Calculated properties

* Hf6CoTe2 (space group #189), on the lattice of Hf6CoSe2: WC average DOS within approximately ±0.2 eV of the Fermi level 0.522 states/eV per atom
* ZrTiPd2 (space group #123), -1.5% biaxial strain in the (001) plane: HSE06 average DOS within approximately ±0.2 eV of the Fermi level 0.613 states/eV per atom, mean Fermi velocity ⟨v_F⟩ 5.165 10⁵ m/s
* VWSiC3 (space group #156): BLYP average DOS within approximately ±0.2 eV of the Fermi level 0.463 states/eV per atom
* Co2S (space group #63), at 8 GPa: r²SCAN+D3(BJ) average DOS within approximately ±0.2 eV of the Fermi level 0.795 states/eV per atom
* Ru3Co4Sn2 (space group #164): optB86b-vdW (remark: not the ground state) average DOS within approximately ±0.2 eV of the Fermi level 1.313 states/eV per atom, spin polarization near E_F -18.29 %, maximum site-projected spin moment 1.263 Bohr magnetons
* Ag2InBi3 (space group #38), +1.5% biaxial strain in the (001) plane: WC average DOS within approximately ±0.2 eV of the Fermi level 0.433 states/eV per atom
* Co3Sn2Sb (space group #123): LDA (remark: doubtful) average DOS within approximately ±0.2 eV of the Fermi level 1.224 states/eV per atom
* famatinite-type Cu3SbSe4, -0.75% biaxial strain in the (110) plane: HSE06 average DOS within approximately ±0.2 eV of the Fermi level 0.058 states/eV per atom
* VRh (space group #65): LDA average DOS within approximately ±0.2 eV of the Fermi level 0.802 states/eV per atom, mean Fermi velocity ⟨v_F⟩ 2.661 10⁵ m/s
* La2GaAl2Ge (space group #187): HSE06 average DOS within approximately ±0.2 eV of the Fermi level 0.345 states/eV per atom
* Sr3Tl (space group #123), on the lattice of Sr3Al: r2SCAN (remark: doubtful) average DOS within approximately ±0.2 eV of the Fermi level 0.912 states/eV per atom, mean Fermi velocity ⟨v_F⟩ 3.737 10⁵ m/s
* TmMn2Ge2 (space group #139), +3% biaxial strain in the (110) plane: HSE03 average DOS within approximately ±0.2 eV of the Fermi level 0.326 states/eV per atom, spin polarization near E_F -45.13 %, maximum site-projected spin moment 3.739 Bohr magnetons; vs experimental value: unstrained TmMn2Ge2 (I4/mmm): ordered moment = 6.63 μB (polycrystal, for Tm, 2 K, neutron powder diffraction)
* LuCuBi2 (space group #129), on the lattice of LuCuSb2: HSE06 average DOS within approximately ±0.2 eV of the Fermi level 0.244 states/eV per atom
* Ca2HfNbSe6 (space group #123): r2SCAN average DOS within approximately ±0.2 eV of the Fermi level 0.312 states/eV per atom
* Ge3S5Te (space group #156), on the lattice of Hf3S5Te: rev-vdW-DF2 average DOS within approximately ±0.2 eV of the Fermi level 0.380 states/eV per atom
* InSnSb (space group #107): r2SCAN average DOS within approximately ±0.2 eV of the Fermi level 0.512 states/eV per atom, mean Fermi velocity ⟨v_F⟩ 10.02 10⁵ m/s, Hill shear modulus 9.46 GPa, Hill Young's modulus E_H 25.49 GPa, elastic modulus C11 53.91 GPa, elastic modulus C12 35.35 GPa
* HfNi6Zn (space group #187): r2SCAN average DOS within approximately ±0.2 eV of the Fermi level 0.867 states/eV per atom, spin polarization near E_F -54.58 %, maximum site-projected spin moment 0.172 Bohr magnetons
* Co3Pd (space group #187): r²SCAN+rVV10 average DOS within approximately ±0.2 eV of the Fermi level 0.781 states/eV per atom, mean Fermi velocity ⟨v_F⟩ 3.567 10⁵ m/s, spin polarization near E_F -66.44 %, maximum site-projected spin moment 1.941 Bohr magnetons
* AuAg2Sn4 (space group C2/m), +1.5% biaxial strain in the (001) plane: HSE06 average DOS within approximately ±0.2 eV of the Fermi level 0.336 states/eV per atom
* L10 NiFe, +2.25% shear strain between [001] and [100]: r2SCAN average DOS within approximately ±0.2 eV of the Fermi level 0.551 states/eV per atom, mean Fermi velocity ⟨v_F⟩ 5.697 10⁵ m/s, spin polarization near E_F -55.80 %, maximum site-projected spin moment 3.032 Bohr magnetons; vs experimental value: unstrained Fe0.5Ni0.5 (alloy, Fm-3m): ordered moment = 2.6 μB (for Fe, neutron diffraction and magnetometry)
* HfRuGe (space group #187), on the lattice of NbRuGe: r2SCAN average DOS within approximately ±0.2 eV of the Fermi level 0.645 states/eV per atom, mean Fermi velocity ⟨v_F⟩ 4.768 10⁵ m/s, Hill shear modulus 68.53 GPa, Hill Young's modulus E_H 188.2 GPa, elastic modulus C11 397.1 GPa, elastic modulus C12 245.0 GPa
* LaAl2Si2 (space group #164): HSE06 average DOS within approximately ±0.2 eV of the Fermi level 0.319 states/eV per atom
* IrCo5Ni4 (space group #156), at 5 GPa: r2SCAN average DOS within approximately ±0.2 eV of the Fermi level 0.831 states/eV per atom, spin polarization near E_F -57.41 %, maximum site-projected spin moment 1.949 Bohr magnetons
* LaSi2 (space group I41/amd), on the lattice of YSi2: r²SCAN-L average DOS within approximately ±0.2 eV of the Fermi level 0.457 states/eV per atom
* Sc6In2N (space group #225), -1.5% biaxial strain in the (111) plane: r²SCAN-L average DOS within approximately ±0.2 eV of the Fermi level 1.008 states/eV per atom, energy difference ΔE with respect to the unstrained lattice 6.143 meV atom⁻¹, average in-plane stress (tensile positive) -2.969 GPa
* SrNiAl2 (space group #63): HSE06 average DOS within approximately ±0.2 eV of the Fermi level 0.391 states/eV per atom
* Co3Pt2 (space group #164): rSCAN average DOS within approximately ±0.2 eV of the Fermi level 0.884 states/eV per atom, spin polarization near E_F -41.27 %, maximum site-projected spin moment 2.012 Bohr magnetons
* Zr6MnSn2 (space group #189), at 8 GPa: r2SCAN average DOS within approximately ±0.2 eV of the Fermi level 0.997 states/eV per atom
* MnNiSeS3 (space group #8): rev-vdW-DF2 average DOS within approximately ±0.2 eV of the Fermi level 0.476 states/eV per atom, spin polarization near E_F -24.98 %, maximum site-projected spin moment 2.483 Bohr magnetons
* niobium monosulfide (NbS) (space group #187), +0.75% uniaxial strain along [1-100]: LDA (VWN) average DOS within approximately ±0.2 eV of the Fermi level 0.630 states/eV per atom, mean Fermi velocity ⟨v_F⟩ 5.573 10⁵ m/s
* PtCu3 (space group P4/nmm), +2.4% biaxial strain in the (001) plane: LDA average DOS within approximately ±0.2 eV of the Fermi level 0.486 states/eV per atom
* La2NiCu (space group #11): OFR2 average DOS within approximately ±0.2 eV of the Fermi level 0.944 states/eV per atom